Simulation summary

Al$_{2}$O$_{6}$SrTh [P4/mmm] | DFT-r2SCAN | V/N 10.7 Å³/atom
InKSn$_{2}$ [P2$_{1}$2$_{1}$2$_{1}$] | DFT-r2SCAN | V/N 32.1 Å³/atom
CeNiSn [Pnma] | DFT-PBE | V/N 21.5 Å³/atom [experimental value: volume = 21.77 Å³/atom (diffraction)]
FI$_{4}$Nb [I4/m] | r²SCAN+rVV10 | V/N 33.5 Å³/atom
Sb$_{3}$Sn$_{4}$ [R$\bar{3}$m] | DFT-r2SCAN | V/N 29.6 Å³/atom
monoclinic beta-lithium iron(III) oxide | r²SCAN+U | V/N 8.9 Å³/atom
Fe$_{9}$Si$_{2}$Ti$_{7}$ [R$\bar{3}$m] | DFT-r2SCAN | V/N 13.3 Å³/atom
CsS$_{3}$U [P6$_{3}$/mmc] | r²SCAN+rVV10 | V/N 31.9 Å³/atom
zinc-blende beryllia | DFT-r2SCAN | V/N 6.8 Å³/atom [experimental value: BeO (P63mc): volume = 6.90 Å³/atom (diffraction)]
Th2Ni2In [P4/mbm] | DFT-PBEsol | V/N 20.9 Å³/atom
MnO$_{3}$Tc [R3] | r²SCAN+U | V/N 11.3 Å³/atom
Co$_{3}$FePt [R3m] | DFT-r2SCAN | V/N 12.2 Å³/atom
F$_{6}$InY [P$\bar{1}$] | DFT-r2SCAN | V/N 12.6 Å³/atom
Rb2MgSnS4 [C2] | r²SCAN+rVV10 | V/N 30.4 Å³/atom
cadmium ferrite (CdFe$_{2}$O$_{4}$) | r²SCAN+rVV10 | V/N 11.7 Å³/atom
InTi$_{3}$ [Pmmn] | DFT-r2SCAN | V/N 18.2 Å³/atom
Ba2Rh9Zn2In6 [R-3m], no spin | DFT-r2SCAN | V/N 19.2 Å³/atom
Au$_{2}$CuO$_{4}$Rh [C2/m] | DFT-r2SCAN | V/N 12.4 Å³/atom
LaSc(BO3)2 [R-3c] | DFT-r2SCAN | V/N 11.8 Å³/atom
BiMnRuO6 [P-31c] | DFT-r2SCAN | V/N 12.2 Å³/atom
BrLi$_{3}$O$_{4}$S [P6$_{3}$mc] | DFT-PBE | V/N 13.9 Å³/atom
AsFeMn [Pnma] | DFT-r2SCAN | V/N 14.5 Å³/atom [experimental value: AsFeMn (P4/nmm): volume = 14.00 Å³/atom (diffraction)]
Sb2O3 [Fd-3m] | DFT-r2SCAN | V/N 18.0 Å³/atom [experimental value: volume = 17.34 Å³/atom (diffraction)]
TaVNi2Sn2 [P63/mmc] | DFT-r2SCAN | V/N 15.6 Å³/atom
Al$_{2}$B$_{2}$Rh$_{9}$Y$_{5}$ [R$\bar{3}$m] | DFT-r2SCAN | V/N 16.2 Å³/atom
Co$_{2}$Mn$_{3}$Si$_{3}$ [Pn$\bar{3}$m] | DFT-PBE | V/N 10.9 Å³/atom
BK$_{3}$Se$_{3}$ [R3m] | DFT-HSE06 | V/N 35.6 Å³/atom
Hf9Os3AlSi [P63/mmc] | DFT-r2SCAN | V/N 19.1 Å³/atom
F$_{5}$OTi$_{2}$ [I4/mmm] | DFT-r2SCAN | V/N 14.4 Å³/atom
Cr$_{3}$Cs$_{4}$Pt$_{3}$S$_{8}$ [Cmm2] | DFT-PBE | V/N 28.0 Å³/atom
perovskite mercury titanate [R$\bar{3}$c] | DFT-HSE06 | V/N 11.3 Å³/atom
Cs$_{2}$Mn$_{3}$S$_{4}$ [Ibam] | r²SCAN+rVV10 | V/N 25.8 Å³/atom [experimental value: volume = 26.86 Å³/atom (diffraction)]